Computed values

[r2SCAN meta-GGA] AlZn2LaGe in Imm2, No. 44: electronic density of states near the Fermi level (within about 0.2 eV) = 0.318 states/eV per atom, Drude plasma energy ħω_p averaged over directions = 2.864 eV, orientation-averaged ρλ product = 33.39 10⁻¹⁶ Ω m²
[vdW-DF-cx] Sn3NiBa in I4mm, No. 107, -1% biaxial strain in the (001) plane: electronic density of states near the Fermi level (within about 0.2 eV) = 0.347 states/eV per atom, strain energy per atom = 1.898 meV/atom, mean in-plane stress σ_∥ (positive = tensile) = -1.278 GPa
[optB88-vdW] Fe5Ga in C2/m, +2.4% uniaxial strain along [010]: electronic density of states near the Fermi level (within about 0.2 eV) = 0.594 states/eV per atom, spin polarization ratio near the Fermi energy = 3.37 %, largest local magnetic moment (spin contribution) = 2.305 μ_B
[HSE06 hybrid DFT] zirconium monotelluride in P-6m2, No. 187, +1.5% uniaxial strain along [11-20]: electronic density of states near the Fermi level (within about 0.2 eV) = 0.098 states/eV per atom, strain energy per atom = 1.626 meV/atom, longitudinal stress in uniaxial tension (+) or compression (−) = 1.457 GPa
[vdW-DF] AgSn2 in Fm-3m, -0.8% biaxial strain in the (111) plane (remark: doubtful): electronic density of states near the Fermi level (within about 0.2 eV) = 0.577 states/eV per atom, ⟨v_F⟩ = 9.563 10⁵ m/s
[BEEF-vdW] Hf2Pd3Ag in P4mm: electronic density of states near the Fermi level (within about 0.2 eV) = 0.392 states/eV per atom, Hill shear modulus = 56.19 GPa, VRH Young's modulus = 148.7 GPa, C11 = 185.3 GPa, C12 = 134.6 GPa, C13 = 99.66 GPa
[optB86b-vdW] SnIn2Rh2 in P-3m1, No. 164, -1.5% biaxial strain in the (0001) plane: electronic density of states near the Fermi level (within about 0.2 eV) = 0.432 states/eV per atom, strain energy per atom = 6.268 meV/atom, mean in-plane stress σ_∥ (positive = tensile) = -3.386 GPa
[r2SCAN meta-GGA] L12 MnPt3 in Pm-3m, -0.8% biaxial strain in the (110) plane: electronic density of states near the Fermi level (within about 0.2 eV) = 0.694 states/eV per atom, ⟨v_F⟩ = 4.816 10⁵ m/s, spin polarization ratio near the Fermi energy = 21.45 %, largest local magnetic moment (spin contribution) = 4.116 μ_B, strain energy per atom = 2.344 meV/atom, mean in-plane stress σ_∥ (positive = tensile) = -3.182 GPa [expt.: unstrained MnPt3 (Cu3Au type, Pm-3m): ordered moment = 3.6 μB (for Mn, 77 K, atomically ordered)]
[DFT (PBEsol)] Sn3CuBa in I4mm, No. 107, +1% biaxial strain in the (100) plane, other dimensions held: electronic density of states near the Fermi level (within about 0.2 eV) = 0.275 states/eV per atom, strain energy per atom = 1.954 meV/atom, mean in-plane stress σ_∥ (positive = tensile) = 1.157 GPa
[HSE06 hybrid DFT] InAl3P4 in I4/mmm: electronic density of states near the Fermi level (within about 0.2 eV) = 0.329 states/eV per atom
[WC] Sr2PtAl in R3m: electronic density of states near the Fermi level (within about 0.2 eV) = 0.808 states/eV per atom, ⟨v_F⟩ = 4.187 10⁵ m/s
[HSE12] CuMnAs in P4/nmm, -2% biaxial strain in the (001) plane (remark: not the ground state; doubtful: it relaxed to a cell whose proportions differ from the given one's by over 8%): electronic density of states near the Fermi level (within about 0.2 eV) = 0.120 states/eV per atom, spin polarization ratio near the Fermi energy = 0.17 %, largest local magnetic moment (spin contribution) = 4.590 μ_B, strain energy per atom = 5.401 meV/atom, mean in-plane stress σ_∥ (positive = tensile) = -2.649 GPa [expt.: CuMnAs (tetragonal Cu2Sb type, P4/nmm): ordered moment = 3.6 μB (film, for Mn, 300 K, neutron diffraction)]
[r2SCAN meta-GGA] AuCuIn4 in P4/mmm, +1% biaxial strain in the (110) plane, other dimensions held: electronic density of states near the Fermi level (within about 0.2 eV) = 0.330 states/eV per atom, strain energy per atom = 2.085 meV/atom, mean in-plane stress σ_∥ (positive = tensile) = 1.533 GPa
[r2SCAN meta-GGA] zinc telluride in P63/mmc, No. 194: electronic density of states near the Fermi level (within about 0.2 eV) = 0.264 states/eV per atom, ⟨v_F⟩ = 5.019 10⁵ m/s
[DFT (PBEsol)] Ti2CoIr3 in R-3m: electronic density of states near the Fermi level (within about 0.2 eV) = 1.293 states/eV per atom, Hill shear modulus = 125.6 GPa, VRH Young's modulus = 325.2 GPa, C11 = 475.3 GPa, C12 = 196.2 GPa, C13 = 147.9 GPa
[r2SCAN meta-GGA] SnPd2Cu in Fm-3m, No. 225: electronic density of states near the Fermi level (within about 0.2 eV) = 0.362 states/eV per atom, ⟨v_F⟩ = 9.759 10⁵ m/s